Q: What does SevenNet-0 (machine-learned potential) give for Fe2Co5Ni3 (P3m1) (remark: without LO-TO splitting)?
A: The highest zone-center phonon is 344 cm⁻¹.

Q: What does LDA give for a freestanding sheet of Al6Se5S (+1% biaxial strain in its plane)?
A: The electron affinity is 3.99 eV.

Task: estimate the PET-OMat-S (machine-learned potential) result for ordered Cd0.2Zn0.8S (R3m).
Answer: volume 21.3 Å³ per atom

Task: estimate the PBEsol result for InGaSTe (Fmmm) (at 1 GPa) (remark: doubtful: the k-mesh, or the interpolation on it, may be too coarse).
Answer: volume 24.2 Å³ per atom

Task: estimate the PBE+D3(BJ) result for BiSbSe3 (P2_1/m).
Answer: volume 27.2 Å³ per atom

Q: What does LDA (VWN) give for a freestanding sheet of MnBiSbSe4?
A: The largest spin moment on one atom is 4.273 μB.

Task: estimate the HSE06@PBE result for a freestanding sheet of ordered In0.5Ga0.5Se (+1% uniaxial strain along a shortest lattice vector) (remark: doubtful).
Answer: ionization energy 6.47 eV

Task: estimate the PBEsol result for BaSrTi2O6 (P4/mmm) (+1.5% biaxial strain in the (100) plane).
Answer: electron effective mass 0.58 electron masses

As measured, AgInO2 (R-3m) has a band gap of 2.1 eV (3-layer polytype, powder, diffuse reflectance).
Q: What does PBE give for 3R-AgInO2?
A: The computed band gap is 0.21 eV.

Task: estimate the r2SCAN result for Zn2PCl (P-6m2).
Answer: formation energy -0.39 eV per atom

Q: What does PBEsol0 give for ordered Zr0.5Hf0.5O2 (P-4m2)?
A: The computed band gap is 6.64 eV.

Task: estimate the LDA result for Mo2CoPdSi2 (R-3m) (on the lattice of Mo2CoNiSi2).
Answer: density of states within about 0.2 eV of the Fermi level 0.699 states/eV per atom